At the HSE06 level, Ba2SiS4 (space group Ama2) shows a cell parameter a of 10.16 Å, a lattice parameter b of 10.68 Å and a lattice parameter c of 7.400 Å. At the r2SCAN level, chalcopyrite CdGeAs2 (space group I-42d) shows a cell parameter a of 5.987 Å and a lattice parameter c of 11.27 Å. Experimentally, CdGeAs2 (I-42d) has a = 5.943, c = 11.216 Å (298 K, X-ray diffraction).